Cd2BaK2Te4 (space group C2/m), (010) slab, film thickness 6.9 Å by HSE06 => electron affinity (EA) 2.88 eV
InAs (space group P42/mnm), (001) slab, film thickness 10.8 Å by mTASK => electron affinity (EA) 3.78 eV; vs observed: InAs (zincblende, F-43m): electron affinity 4.92 eV (298 K)
Ag2CaBa2S4 (space group C2/m), (010) slab, film thickness 8.1 Å by SOGGA => electron affinity (EA) 2.78 eV
Rb5Cl4I (space group C2/m), (110) slab, film thickness 13.4 Å by GGA-PBEsol => electron affinity (EA) 1.52 eV
MgGeN2 (space group I-42d), (110) surface, 6.6 Å film by revTPSS => electron affinity (EA) 3.38 eV
Mg2CdZnO4 (space group I-42m), (100) surface, 4.7 Å film by GGA-PBEsol => electron affinity (EA) 5.72 eV
Th2S2SeH2 (space group R-3m), sheet, 2 layers by optB86b-vdW => electron affinity (EA) 4.64 eV
CdMgSSe (space group Pmn21), (100) slab, film thickness 10.4 Å by rev-vdW-DF2 => electron affinity (EA) 4.13 eV
Tb2O2Te (space group I4/mmm), (101) slab, film thickness 3.7 Å by GGA-PBEsol => electron affinity (EA) 3.03 eV
Bi2AgO3F (space group P21/m), (010) slab, film thickness 5.3 Å by r²SCAN => electron affinity (EA) 3.09 eV
LiNaTe (space group P4/nmm), (100) slab, film thickness 6.7 Å by GGA-PBEsol => electron affinity (EA) 2.98 eV
Si2CGe (space group Cm), (010) surface, 10.0 Å film by r²SCAN => electron affinity (EA) 4.24 eV
Sb4Se5S, atomically thin sheet by r2SCAN+D4 (remark: doubtful) => electron affinity (EA) 4.28 eV
YAsS4 (space group P-1), sheet, 2 layers by HSE06+D3 => electron affinity (EA) 4.60 eV
PtHf2Se3Te3, atomically thin sheet by HISS+SOC => electron affinity (EA) 4.32 eV
Ga2In3P2Sb3 (space group R3m), (11-20) slab, film thickness 4.3 Å by HISS+SOC => electron affinity (EA) 3.57 eV
AgCl (space group R3m), (11-20) slab, film thickness 4.2 Å by HISS => electron affinity (EA) 3.36 eV; vs observed: AgCl (Fm-3m): electron affinity 3 eV
CdSbSe2I (space group C2/m), (100) surface, 13.5 Å film by r²SCAN => electron affinity (EA) 4.72 eV
PbSnPo2 (space group R-3m), (10-10) surface, 8.0 Å film by GGA-PBEsol => electron affinity (EA) 4.03 eV
GeI2 (space group R-3m), atomically thin sheet, layer count 1 by LDA => electron affinity (EA) 4.04 eV
VTe2H (space group R3m), atomically thin sheet, thickness of 2 layers by r2SCAN+D3(BJ) => electron affinity (EA) 4.11 eV
epsilon-InSe, atomically thin sheet, layer count 1 by rev-vdW-DF2 => electron affinity (EA) 4.69 eV; vs observed: InSe (layered, R3m): electron affinity 4.45 eV (few layers)
Ca2Cu2PAs (space group P-6m2), (11-20) surface, 6.1 Å film by r²SCAN => electron affinity (EA) 3.55 eV
Cd3SSeTe (space group Cc), (010) slab, film thickness 3.8 Å by HSE06 => electron affinity (EA) 3.39 eV